DFT results

Calculations on rhombohedral CN4Zr5 (R-3m, #166) with PBEsol yield a density of states within about 0.2 eV of the Fermi level of 0.332 states/eV per atom. With PBE, we obtain for Zn4SeTe3 (P3m1) a lowest optical phonon at the zone centre (negative if imaginary) of 37.84 cm⁻¹. Calculations on gamma-gallium monoselenide with PBE+D3(BJ) yield a calculated smallest direct gap of 0.780 eV. Measurements on GaSe (R3m) find a band gap of 2.0 eV. With PBEsol, we obtain for tetragonal As2CaPd2 (I4/mmm, #139) a volume of 19 Å³ per atom. Calculations on Ga2AlP3 (P3m1) (+2.4% biaxial strain in the (0001) plane, other dimensions held) with PBE0@PBE yield a calculated band gap of 2.8 eV. Calculations on MnZn (Pm-3m) with PBEsol yield a density of states within about 0.2 eV of the Fermi level of 0.511 states/eV per atom, a mean Fermi velocity of 3.078 10⁵ m/s, a spin polarisation near the Fermi level of -49.77 %, an elastic constant C12 of 129.4 GPa, an elastic constant C44 of 122.5 GPa and a largest spin moment on one atom of 2.798 μB. In the lab, Mn0.50Zn0.50 (alloy, β1, CsCl type, Pm-3m) shows an ordered moment of 3.4 μB (for Mn, canted, total Mn moment, neutron diffraction). Calculations on rhombohedral N2VW (R-3m, #166) (fixed TiWN2 cell) with WC yield a net moment of 0.0 μB per atom. With PET-OMat-S (machine-learned potential), we obtain for Bi2FeAlO6 (R3) (remark: not the ground state) an elastic constant C44 of 47.71 GPa. Calculations on cubic Ti (titanium) (Fm-3m, #225) with PBE yield a bulk modulus of 108 GPa. When Ti (P63/mmc) is measured, the bulk modulus is 105.1 GPa (300 K). Calculations on a sheet of HfZr2S6 with HSE06@PBE yield a calculated band gap of 2.1 eV. Calculations on cubic CNiPb (F-43m, #216) with PBEsol yield a volume of 15 Å³ per atom. Calculations on orthorhombic Si4Ti3Zr (Pmmm, #47) with r2SCAN yield a density of 4.713 g/cm³, a mean distance to the nearest neighbour of 2.687 Å, a lattice constant a of 3.745 Å, a lattice constant b of 3.854 Å, a lattice constant c of 8.473 Å and a mean distance from the Zr site to its 12 nearest neighbours of 2.849 Å.